Computed values

TiZrSiGe (Pmm2) | LDA (VWN) | N(E) within ~0.2 eV of EF 0.412 states/eV per atom
AlTi3N (Pm-3m) | PBE | V/N 14.1 Å³ per atom
TaHfC2 (P-4m2), +1% biaxial strain in the (100) plane | PBE | N(E) within ~0.2 eV of EF 0.330 states/eV per atom | average electron speed at the Fermi level 5.957 10⁵ m/s
GaScB2N4 (P-42m), +0.8% uniaxial strain along [110] | PBEsol | V/N 8.9 Å³ per atom
Ti3Zr2N5 (C2/m), +2.4% uniaxial strain along [001] | PBE | unit-cell parameter a 10.35 Å | b-axis length 3.096 Å | c-axis lattice parameter 7.813 Å | crystal density 6.076 g/cm^3 | mean nearest-neighbour distance 2.134 Å | smallest first-neighbour distance of zirconium 2.205 Å
Ag3Hg (Pm-3m) | LDA | V/N 17.0 Å³ per atom
ZrSi5N8 (I-4) | PBE (remark: doubtful: it includes the strain energy of another functional's geometry) | formation energy per atom -0.88 eV atom⁻¹
GaInSc2O6 (P-3m1), -0.75% uniaxial strain along [0001] | PBE | unit-cell parameter a 3.407 Å | c-axis lattice parameter 12.50 Å | crystal density 4.897 g/cm^3 | mean nearest-neighbour distance 2.082 Å | smallest first-neighbour distance of indium 2.236 Å | maximum distance from In to its first-shell neighbors 2.236 Å
barium iron niobate (Ba2FeNbO6) (P4/mmm) | PBEsol (remark: not the ground state) | net magnetic moment μ 0.39 μB/atom
lanthanum gallate (LaGaO3) (Pm-3m) | MACE-MPA-0+D3(BJ) (machine-learned potential) | formation energy per atom -2.89 eV atom⁻¹
PtZnSe2 (C2/m) | PET-MAD-S 1.6 (machine-learned potential) | Hill-averaged shear modulus GH 19.51 GPa | Hill Young's modulus EH 52.25 GPa | VRH Poisson's ratio 0.339 | longitudinal wave speed cL in a polycrystal 3.079 km s⁻¹ | polycrystalline transverse sound velocity 1.521 km s⁻¹ | ΘD (elastic) 185.5 K
AlIn2Sb3 (I-4m2), -0.5% biaxial strain in the (001) plane | PET-OMat-S (machine-learned potential) | minimum optical phonon frequency ω_min at the Γ point (imaginary modes negative) 38.86 cm^-1
PdCo2Si6 (P-3m1), -4.5% biaxial strain in the (10-10) plane, other dimensions held | PBE | N(E) within ~0.2 eV of EF 0.244 states/eV per atom
Pt3TiSi4 (Pm), -1.5% biaxial strain in the (001) plane | r²SCAN | unit-cell parameter a 5.461 Å | b-axis length 3.513 Å | c-axis lattice parameter 6.291 Å | crystal density 10.26 g/cm^3 | mean nearest-neighbour distance 2.441 Å | smallest first-neighbour distance of silicon 2.396 Å
Al8P2As3Sb3 (P3m1), -1.2% uniaxial strain along [0001] | r²SCAN | avg. transverse strain εT 0.238 %
SnMg2SiO6 (Cm) | MACE-MPA-0+D3(BJ) (machine-learned potential) | minimum optical phonon frequency ω_min at the Γ point (imaginary modes negative) -44.66 cm^-1
GaInSc2Se6 (R3) | SevenNet-l3i5 (machine-learned potential) | bulk modulus B 36 GPa
SnPbBr6 (R3) | PBE+D3(BJ) | directionally averaged hole effective mass (harmonic mean) 1.564 m_e | Hill-averaged shear modulus GH 5.43 GPa | Hill Young's modulus EH 14.10 GPa | elastic constant C11 21.61 GPa | elastic constant C12 11.30 GPa
WMoO6 (Imma), +1% biaxial strain in the (100) plane, other dimensions held | PET-OMAD-S (machine-learned potential) | elastic strain energy 3.316 meV/atom | mean in-plane stress σ∥ (positive = tensile) 3.648 GPa
Al5Nb (P6322) | PET-OMat-S (machine-learned potential) (remark: without LO-TO splitting) | highest optical phonon frequency at Γ 346 cm^-1
NbInCs4Br12 (R-3m) | SCAN (remark: doubtful: it includes the strain energy of another functional's geometry) | formation energy per atom -1.63 eV atom⁻¹
4H-silicon (P63/mmc) | PBE0 | calculated direct gap Eg,dir 2.695 eV [observed: Si (diamond structure, Fd-3m): smallest direct gap = 3.35 eV (at Gamma point)]
LiZnPS4 (I-4), -4.5% biaxial strain in the (001) plane | PBEsol | V/N 20.1 Å³ per atom [observed: unstrained LiZnPS4 (I-4): volume = 20.96 Å³/atom (diffraction)]
tetragonal LiH2N | r2SCAN+D4 (remark: without LO-TO splitting) | highest optical phonon frequency at Γ 3511 cm^-1 [observed: highest zone-centre phonon = 3310 cm⁻¹ (powder, FT-IR transmission)]